Task: estimate the GGA-PBEsol result for CoMn2NbO6 [No. 1].
Answer: net magnetization 0.20 Bohr magnetons per atom

Task: estimate the GGA-PBEsol result for ZrNbGaC [No. 156] (P3m1 order with 33% unlike pairs).
Answer: density of states within about 0.4 eV of the Fermi energy 0.349 states/eV per atom, highest Γ-point phonon frequency of the simulation cell 622.2 1/cm and ΔE relative to the P-6m2 ordered structure (33% unlike pairs) -1.536 meV atom⁻¹

Task: estimate the HSE12 result for EuMg2La [Fm-3m].
Answer: net magnetization 1.85 Bohr magnetons per atom

Task: estimate the PBEsol+DMFT result for Sn2TiTe2Se4 [No. 12] (-1% biaxial strain in the (001) plane).
Answer: maximum long-time d-shell magnetic moment in the paramagnetic phase 0.108 μ_B, maximum short-time (τ = 0) d-shell moment 1.456 μ_B and m*/m_band 1.049

Task: estimate the r²SCAN+rVV10 result for Pt4CoAl5 [No. 123].
Answer: average volume per atom 13.8 Å3/atom

Task: estimate the r²SCAN result for Cu3AsS4 [No. 215] (+2% biaxial strain in the (111) plane).
Answer: theoretical bandgap 0.00 eV
When unstrained Cu3AsS4 (phase not stated) is measured, the band gap is 1.24 eV (298 K).

Task: estimate the r²SCAN result for FePt5 [No. 65] (spins ferromagnetic) (remark: doubtful: it includes the strain energy of another functional's geometry).
Answer: formation enthalpy -0.21 eV atom⁻¹

Task: estimate the DFT-LDA result for chalcopyrite-type zinc tin antimonide (-1.5% uniaxial strain along [100]).
Answer: E(ε) − E(0) 0.932 meV atom⁻¹ and longitudinal stress in uniaxial tension (+) or compression (−) -0.664 GPa

Q: What does B3LYP give for SrGaBO4 [No. 62]?
A: The theoretical minimum direct band gap is 5.879 eV.

Task: estimate the GGA-PBEsol result for Ca2SnO4 [Pbam] (+3% biaxial strain in the (100) plane).
Answer: average volume per atom 13.5 Å3/atom
Experiment gives unstrained Ca2SnO4 (Pbam) a volume of 13.02 Å³/atom (diffraction).

Task: estimate the HSE result for UPSe [No. 129] (+1.6% uniaxial strain along [001]).
Answer: net magnetization 0.72 Bohr magnetons per atom
In experiments on unstrained UPSe (I4/mmm), the saturation moment per atom is 0.3433 μB (5 K, spontaneous moment from easy-axis magnetisation).

Q: What does r²SCAN give for orthorhombic Ti3Sn (+3.38% shear strain between [100] and [010])?
A: The density of states within about 0.2 eV of the Fermi energy is 0.932 states/eV per atom, the E(ε) − E(0) is 2.151 meV atom⁻¹ and the shear stress τ is 1.009 GPa.

Task: estimate the AM05 result for Bi2RuAlO6 [No. 166] (remark: doubtful: it includes the strain energy of another functional's geometry).
Answer: formation enthalpy -1.53 eV atom⁻¹

Task: estimate the HSE06+D3(BJ) result for C17H13F3O5S [No. 2] (at 1 GPa).
Answer: theoretical minimum direct band gap 2.547 eV

Task: estimate the r²SCAN result for Sn3CGe2 [No. 115] (+0.75% uniaxial strain along [001]).
Answer: average transverse strain -0.227 %

Q: What does HSE give for Nb4Mo3Ru2 [No. 164] (remark: doubtful: it includes the strain energy of another functional's geometry)?
A: The formation enthalpy is -0.25 eV atom⁻¹.

Q: What does r²SCAN give for Pr2Zr2O5S2 [I4/mmm] (at 2.5 GPa)?
A: The largest local magnetic moment (spin contribution) is 1.867 μ_B.

Task: estimate the r²SCAN result for Ba2HfNbO6 [Fm-3m] (+2% biaxial strain in the (111) plane).
Answer: average volume per atom 14.4 Å3/atom

Task: estimate the rSCAN result for Pb2Hf2ZrO8 [No. 12].
Answer: photon energy at which the absorption coefficient reaches 10 μm⁻¹ 4.358 eV, reflectance at 589 nm 14.11 %, real refractive index (589 nm) 2.203, absorption index k at 589 nm 0.000, real refractive index (193 nm) 2.487 and absorption index k at 193 nm 1.407

Q: What does GGA-PBEsol give for InAsS3Se [No. 1]?
A: The lowest optical-branch frequency at the BZ center (negative for an imaginary mode) is 59.16 1/cm, the average high-frequency dielectric constant is 7.228 and the n_avg (long-wavelength limit, mean over directions) is 2.688.

Q: What does HSE give for Mo5Rh3Ni2 [Cm] (at 10 GPa)?
A: The density of states within about 0.2 eV of the Fermi energy is 0.608 states/eV per atom.

Q: What does rVV10 give for C2H6N10O2 [No. 2] (-2% biaxial strain in the (001) plane) (remark: doubtful)?
A: The average electron effective mass is 3.95 mₑ.

Q: What does LAK give for MnFe5Pt2 [I4/mmm] (on the lattice of MnFe5Co2)?
A: The net magnetization is 2.29 Bohr magnetons per atom.

Task: estimate the SOGGA result for KAlTe2 [No. 84] (+3% biaxial strain in the (001) plane, other dimensions held).
Answer: theoretical minimum direct band gap 2.313 eV